First-principles data

Formula & Space group & Functional & Calculated Eg^dir [eV] & lab value \\
\hline
cubic PbHfO3 & - & HSEsol & 3.408 & PbHfO3 (perovskite, Pbam): band gap = 3.4 eV (optical measurement) \\
CdSnS2 & R3m, no. 160 & r2SCAN+rVV10 & 0.891 & - \\
Li2SnF6 & P-31m, no. 162 & GW (G0W0 from PBE) & 8.859 & - \\
ilmenite NaNbO3 & - & DFT (LDA) & 4.113 & NaNbO3 (Pbcm): smallest direct gap = 4.45 eV (295 K, spectroscopic ellipsometry) \\